DFT results

Compound & Symmetry & Case & Functional & Remark & E_form [eV atom⁻¹] & expt. \\
\hline
rutile zinc fluoride & - & - & SevenNet-0 (machine-learned potential) & - & -2.28 & formation enthalpy = -764.4 kJ/mol, or -2.641 eV/atom (298 K, fluorine bomb calorimetry) \\
TiSiGe & F222 & - & PET-OMat-S (machine-learned potential) & - & -0.46 & - \\
RuCuAl4 & I422 & - & DFT (PBEsol) & - & -0.32 & - \\
Pd2Ni3 & Immm & - & PET-OMat-S (machine-learned potential) & - & 0.03 & - \\
gallium telluride (GaTe) & I4/mcm & - & r2SCAN meta-GGA & - & -0.24 & GaTe (C2/m): formation enthalpy = -0.40421 eV/atom (298 K, calorimetry) \\
NbMoS4 & Cm & two-dimensional structure, 1 layer & rVV10 & - & -0.97 & - \\
Ge2Hf3SiN8 & Pm & - & DFT (PBE) & doubtful: it includes the strain energy of another functional's geometry & -0.85 & - \\
BiSbSe3 & R3m & - & rev-vdW-DF2 & - & -0.30 & - \\
ordered Hf0.5Zr0.5O2 & I4_1/a & - & DFT (PBEsol) & - & -3.53 & - \\
α-nickel(II) sulfide & - & - & DFT (PBE) & - & -0.28 & formation enthalpy = -92.8 kJ/mol (NiAs type, 298 K) \\
Pb3SnS4 & Cmmm & - & SevenNet-0 (machine-learned potential) & - & -0.50 & - \\
ordered Si0.5Ge2.5N4 & I-4 & - & PET-OMAD-S+D3(BJ) (machine-learned potential) & - & -0.41 & - \\
3R-molybdenum disulphide & - & - & PBE+D3(BJ) & - & -1.02 & MoS2 (P63/mmc): formation enthalpy = -276 kJ/mol \\
MnTaO4 & C2/m & - & DFT (PBE) & - & -2.35 & - \\
Ca2HfZrTe6 & P21/c & - & PET-MAD-S 1.6 (machine-learned potential) & - & -1.29 & - \\
HfVO4 & Pc & - & r2SCAN meta-GGA & - & -3.26 & - \\
ordered W0.5Mo0.5STe & Cm & two-dimensional structure, 1 layer & r2SCAN+D3(BJ) & - & -0.49 & - \\
Ta8NbWC10 & P2/m & - & r2SCAN meta-GGA & - & -0.63 & - \\
CuSeS & Pca21 & - & PET-OMAD-S (machine-learned potential) & - & -0.14 & - \\
BiSbSeTe2 & R3m & - & PBE+D3(BJ) & - & -0.24 & - \\
Hf2ZrS4Te2 & C2/m & - & PBE+D3(BJ) & - & -1.38 & - \\
Cs2LiAgCl4 & P4mm & - & SevenNet-0 (machine-learned potential) & - & -1.64 & - \\
CoCu2 & I4/mmm & - & DFT (PBEsol) & - & 0.13 & - \\
NbWSi4 & C2/m & - & DFT-LDA & doubtful: it includes the strain energy of another functional's geometry & -0.49 & - \\
rock-salt cesium fluoride & - & - & RPBE & doubtful: it includes the strain energy of another functional's geometry & -2.51 & formation enthalpy = -553.4 kJ/mol (298.15 K, evaluated thermochemical data) \\
Na3LiAgCl3Br2 & Imm2 & - & PET-MAD-S 1.6 (machine-learned potential) & - & -1.71 & - \\
ordered SrAl0.5In1.5S4 & Pm & - & PBE+D3(BJ) & doubtful: it includes the strain energy of another functional's geometry & -1.26 & - \\
HfWC & P3m1 & - & r2SCAN meta-GGA & - & -0.51 & - \\
ordered As2S1.5Se1.5 & Cm & two-dimensional structure, 1 layer & PBE+D3(BJ) & - & -0.07 & - \\
ordered Zn0.25Cd0.75Te & P-43m & - & DFT (PBE) & - & -0.46 & - \\
pyrochlore bismuth stannate & - & - & revPBE+D3(BJ) & doubtful: it includes the strain energy of another functional's geometry & -1.50 & - \\
RuCoNi & P2_1/m & - & DFT (PBE) & doubtful: it includes the strain energy of another functional's geometry & 0.15 & - \\